First-principles data

Compound  Symmetry  Case  experiment  Theory  Remark  Result
potassium tetrachloroaurate(1 0 0) surface  I4/mcm  10.6 Å film  -  HSE06@PBE  -  electron affinity χ 5.05 eV
1T-tantalum diselenide  -  Al substituting for Ta (Al<sub>Ta</sub>), under -3% of biaxial strain in the (0001) plane, 11.1% Al  -  DFT-LDA  -  electronic DOS in a window of about ±0.4 eV centered on the Fermi energy 0.475 states/eV per atom
CaLaAlO<sub>4</sub> (100) surface  I4mm  5.6 Å film  -  DFT (PBEsol)  -  surface energy per unit area 1.46 J m-2
ScV4N5  P4/mmm  (101) surface, 5.6 Å film  -  DFT (PBEsol)  doubtful: it includes the strain energy of another functional's geometry  surface energy per unit area 1.57 J m-2
MoVS<sub>2</sub>Se<sub>2</sub>  P3m1  neutral Mo-on-Se antisite defect (Mo<sub>Se</sub>) (next to 3 V), 24-atom cell  -  rev-vdW-DF2  -  electronic DOS in a window of about ±0.4 eV centered on the Fermi energy 0.237 states/eV per atom; net spin magnetic moment per cell 0.001 μB; largest on-site spin moment 0.000 μB
Cd<sub>2</sub>ZnTe<sub>3</sub> (11-20) surface  P3m1  6.9 Å film  -  HSE06@PBE  -  calculated energy gap 2.20 eV
calcite calcium carbonate  R-3c  N substituting for O (N<sub>O</sub>), 1 in 24  -  HSE06@PBE  -  calculated largest eigenvalue gap in the neighborhood of the Fermi level 3.481 eV; calculated energy of the lowest unoccupied state relative to the highest occupied state 3.447 eV; net spin magnetic moment per cell 1 μB; largest on-site spin moment 0.284 μB
PbSiCSn  Pmm2  two-dimensional structure, 2 layers  -  vdW-DF-cx  doubtful  workfunction 4.29 eV
1T-tin diselenide  P-3m1  two-dimensional structure, 3 layers  bulk SnSe2 (P-3m1): band gap = 1.31 eV (indirect absorption edge at 5-300 K)  optB88-vdW  -  calculated energy gap 0.59 eV
NiSbSe (001) surface  P2<sub>1</sub>3  6.0 Å film  -  r2SCAN meta-GGA  -  workfunction 4.64 eV
AlAs  -  (110) film, about 8 Å thick  -  PBE0@PBE  -  VBM depth below vacuum 6.15 eV
LiSc  P4/nmm  -  -  DFT (PBEsol)  -  formation energy per atom 0.07 eV/atom
ordered Ge<sub>0.5</sub>Si<sub>0.5</sub>C  P3m1  neutral vacant C site (Va<sub>C</sub>) (next to 1 Ge and 3 Si), under -1% of biaxial strain in the (0001) plane, 32-atom cell  -  DFT (PBEsol)  -  mean outward NN displacement Δr around the defect 0.039 Å; largest host-atom relaxation distance 0.147 Å
TiAg3  Imm2  -  -  EAM (force field)  -  average volume per atom 17.4 Å³/atom
Ag  R-3m  (11-20) surface, 7.1 Å film  Ag (Fm-3m): mean surface energy = 1.14 J/m² (crystal-vapor)  CHGNet 0.3.0 (machine-learned potential)  -  surface energy per unit area 0.62 J m-2
MoW<sub>2</sub>N<sub>3</sub>  R32  neutral vacant W site (Va<sub>W</sub>), 24-atom cell  -  r2SCAN meta-GGA  -  electronic DOS in a window of about ±0.4 eV centered on the Fermi energy 0.422 states/eV per atom